Cd3PtGa3Ge2 (P-62m), lattice fixed to that of Mg3PtGa3Ge2
functional: SCAN+rVV10
remark: doubtful
density of states within about 0.2 eV of the Fermi level: 0.334 states/eV per atom

MnB4 (Immm), biaxially strained by +2.4% in the (100) plane, cell otherwise fixed
functional: PBEsol
density of states within about 0.2 eV of the Fermi level: 0.167 states/eV per atom
spin polarisation near the Fermi level: -7.51 %
largest spin moment on one atom: 0.544 μB
energy relative to the unstrained cell: 20.34 meV/atom
mean in-plane stress, positive in tension: 17.97 GPa

MnIrCoAl (P4/nmm), +0.8% uniaxial strain along [001]
functional: HSE06
density of states within about 0.2 eV of the Fermi level: 0.407 states/eV per atom
spin polarisation near the Fermi level: -26.67 %
largest spin moment on one atom: 3.804 μB

A15 Nb3Sb, -2% uniaxial deformation along [001]
functional: PBEsol
density of states within about 0.2 eV of the Fermi level: 0.572 states/eV per atom
energy relative to the unstrained cell: 7.382 meV/atom
uniaxial stress, positive in tension: -6.355 GPa

BaMgZn2 (R3m), -1% uniaxial deformation along [0001]
functional: HSE06
density of states within about 0.2 eV of the Fermi level: 0.541 states/eV per atom
mean Fermi velocity: 4.948 10⁵ m/s
energy relative to the unstrained cell: 0.340 meV/atom
uniaxial stress, positive in tension: -0.418 GPa

Cs3In3As2 (R-3m), lattice fixed to that of Cs3Li3As2
functional: r2SCAN
density of states within about 0.2 eV of the Fermi level: 0.985 states/eV per atom

TiPt3Al5 (Imm2), +3% uniaxial strain along [100]
functional: OFR2
density of states within about 0.2 eV of the Fermi level: 0.560 states/eV per atom

Hg4Ag (I4/m)
functional: SCAN
density of states within about 0.2 eV of the Fermi level: 0.254 states/eV per atom

SrPt2AlGe (P4/nmm)
functional: r2SCAN+SOC
density of states within about 0.2 eV of the Fermi level: 0.568 states/eV per atom

RuO2 (P4_2/mnm), under biaxial strain of -0.5% in the (110) plane
functional: PBEsol
density of states within about 0.2 eV of the Fermi level: 0.588 states/eV per atom
energy relative to the unstrained cell: 1.252 meV/atom
mean in-plane stress, positive in tension: -3.617 GPa

Hf3CrN4 (R-3m)
functional: LDA
density of states within about 0.2 eV of the Fermi level: 0.272 states/eV per atom
spin polarisation near the Fermi level: -28.10 %
largest spin moment on one atom: 1.694 μB

Sc2Ti2BiSb (I4mm)
functional: r2SCAN+rVV10
density of states within about 0.2 eV of the Fermi level: 1.092 states/eV per atom

MgY2Ag (Fm-3m)
functional: WC
density of states within about 0.2 eV of the Fermi level: 1.217 states/eV per atom
mean Fermi velocity: 2.508 10⁵ m/s

β-WB (Cmcm), +0.8% uniaxial strain along [010]
functional: r2SCAN
density of states within about 0.2 eV of the Fermi level: 0.383 states/eV per atom
mean Fermi velocity: 6.818 10⁵ m/s
energy relative to the unstrained cell: 0.824 meV/atom
uniaxial stress, positive in tension: 2.895 GPa

ReCr8 (I4/mmm)
functional: r2SCAN
density of states within about 0.2 eV of the Fermi level: 0.728 states/eV per atom

Mo2TiSi2C5 (P3m1)
functional: r2SCAN
density of states within about 0.2 eV of the Fermi level: 0.518 states/eV per atom

Ta2MoGe2Si4 (C222)
functional: LDA
density of states within about 0.2 eV of the Fermi level: 0.244 states/eV per atom

ZnMn2CrO6 (R3), under biaxial strain of +1.5% in the (0001) plane
functional: vdW-DF-cx
remark: doubtful: the average over energy may be far from the value at the Fermi level itself, and can even change the other way
density of states within about 0.2 eV of the Fermi level: 0.253 states/eV per atom
spin polarisation near the Fermi level: 97.71 %

Sn2Pb3Si3 (Amm2), under biaxial strain of -0.75% in the (001) plane
functional: AM05
remark: doubtful: the k-mesh, or the interpolation on it, may be too coarse
density of states within about 0.2 eV of the Fermi level: 0.132 states/eV per atom

AuIn4P2 (C2/m), lattice fixed to that of AuSn4P2
functional: SG4
density of states within about 0.2 eV of the Fermi level: 0.399 states/eV per atom

TiTa4Re5 (P4/mmm), lattice fixed to that of TiTa4Mn5
functional: LAK
density of states within about 0.2 eV of the Fermi level: 0.409 states/eV per atom

Al4NAs3 (Amm2), 2 GPa
functional: r2SCAN
density of states within about 0.2 eV of the Fermi level: 0.078 states/eV per atom

TaRhCoPt (Pmmm), -0.5% uniaxial strain along [001]
functional: PBEsol+SOC
density of states within about 0.2 eV of the Fermi level: 0.539 states/eV per atom
largest spin moment on one atom: 0.658 μB
largest orbital moment on one atom, in size: 0.018 μB

NbS2 (R-3m), +4.5% uniaxial strain along [1-100]
functional: r2SCAN+D3(BJ)
density of states within about 0.2 eV of the Fermi level: 0.624 states/eV per atom
mean Fermi velocity: 4.313 10⁵ m/s
energy relative to the unstrained cell: 17.05 meV/atom
uniaxial stress, positive in tension: 6.092 GPa

Au5SnSb (P4/mmm)
functional: r2SCAN
density of states within about 0.2 eV of the Fermi level: 0.403 states/eV per atom

Ti2Cu2Co2ZnAl (P-4m2), lattice fixed to that of Ti2Ir2Co2ZnAl
functional: r2SCAN
density of states within about 0.2 eV of the Fermi level: 0.909 states/eV per atom
shear modulus (Hill average): 54.09 GPa
Young's modulus (Hill average): 142.8 GPa
elastic constant C11: 225.9 GPa
elastic constant C12: 56.27 GPa
elastic constant C13: 113.7 GPa

RbMnSb (P4/nmm)
functional: rMS-RPBEl
remark: not the ground state
density of states within about 0.2 eV of the Fermi level: 0.411 states/eV per atom
spin polarisation near the Fermi level: -68.72 %
largest spin moment on one atom: 4.352 μB
measured: ordered moment 4.22 μB (for Mn, at 9.9 K, by neutron diffraction)

ordered In0.5Al0.5Te (R3m)
functional: PBEsol
density of states within about 0.2 eV of the Fermi level: 0.254 states/eV per atom
mean Fermi velocity: 6.240 10⁵ m/s
energy relative to the I4/mcm structure: 48.78 meV/atom

hcp Ti, biaxially strained by +1% in the (11-20) plane, cell otherwise fixed
functional: r2SCAN-L
density of states within about 0.2 eV of the Fermi level: 1.080 states/eV per atom
mean Fermi velocity: 2.653 10⁵ m/s
energy relative to the unstrained cell: 1.738 meV/atom
mean in-plane stress, positive in tension: 2.555 GPa

Ni2AuIn4 (R-3m)
functional: AM05
density of states within about 0.2 eV of the Fermi level: 0.481 states/eV per atom

CrNi3 (Pmmm)
functional: r2SCAN
remark: doubtful: it relaxed to a cell whose proportions differ from the given one's by over 8%
density of states within about 0.2 eV of the Fermi level: 1.034 states/eV per atom
mean Fermi velocity: 2.478 10⁵ m/s
spin polarisation near the Fermi level: 39.75 %
largest spin moment on one atom: 2.472 μB

Ta2Ir5Co (Amm2)
functional: optB88-vdW
density of states within about 0.2 eV of the Fermi level: 0.481 states/eV per atom